{"formula": "HfSn2SiO8", "sg": "Cmm2", "case": "-2.25% uniaxial deformation along [010]", "xc": "HSE06@PBE", "computed minimum vertical band gap [eV]": 3.861}
{"formula": "In2Ga2P3Sb", "sg": "Amm2", "case": "biaxially strained by +3% in the (010) plane, cell otherwise fixed", "xc": "DFT (PBEsol)", "average nearest-neighbor distance [Å]": 2.509, "minimum first-shell coordination distance d_min of P [Å]": 2.432, "maximum distance from P to its first-shell neighbors [Å]": 2.650}
{"formula": "CaSi2 (calcium disilicide)", "sg": "Fm-3m", "lab value": "CaSi2 (C12, R-3m): density = 2.5 g/cm³", "xc": "DFT (PBEsol)", "theoretical density [g cm⁻³]": 2.318, "average nearest-neighbor distance [Å]": 2.819, "a-axis lattice constant [Å]": 6.509, "shortest Ca nearest-neighbor distance [Å]": 2.819}
{"formula": "cubic barium fluoride", "case": "biaxially strained by -1% in the (110) plane", "lab value": "unstrained BaF2 (fluorite, Fm-3m): smallest direct gap = 11.0 eV (single crystal, Γ15-Γ1 interband transition, above exciton peak, reflection spectra)", "xc": "PW91", "computed minimum vertical band gap [eV]": 6.839}
{"formula": "MoCrSb4", "sg": "P2/m", "case": "-1.5% biaxial strain in the (001) plane", "xc": "r2SCAN meta-GGA", "electronic density of states near the Fermi level (within about 0.4 eV) [states/eV per atom]": 0.405, "largest atomic spin magnetic moment [Bohr magnetons]": 3.009}
{"formula": "Tl2In2IClBr2", "sg": "P4mm", "case": "-1.2% uniaxial deformation along [110]", "xc": "PET-OMAD-S (machine-learned potential)", "volume per atom [Å^3/atom]": 30.3}
{"formula": "GeScSbS4", "sg": "I-4m2", "xc": "DFT (PBE)", "remark": "doubtful: the gap is so narrow that the bands may be inverted", "harmonic average of the effective mass of holes over crystal directions [m_e]": 0.080}
{"formula": "21R-silicon carbide", "case": "biaxially strained by +2.4% in the (0001) plane", "lab value": "unstrained SiC (P3m1): volume = 10.34 Å³/atom (diffraction)", "xc": "PET-OMat-S (machine-learned potential)", "volume per atom [Å^3/atom]": 10.9}
{"formula": "BiSbSeTe2", "sg": "Cm", "xc": "r²SCAN+D3(BJ)", "volume per atom [Å^3/atom]": 32.1}
{"formula": "TaN", "sg": "P-62m", "case": "-0.75% biaxial strain in the (10-10) plane", "xc": "DFT (PBEsol)", "electronic density of states near the Fermi level (within about 0.2 eV) [states/eV per atom]": 0.095, "total energy per atom referenced to zero strain [meV atom⁻¹]": 2.638, "average in-plane normal stress (+ tensile, − compressive) [GPa]": -5.111}
{"formula": "Fe6TeSe5", "sg": "R3", "case": "at 2 GPa", "xc": "RPBE", "magnetic moment [Bohr magnetons per atom]": 0.00}
{"formula": "InAl3O6", "sg": "R3", "xc": "r2SCAN meta-GGA", "electron band mass [m_e]": 0.39}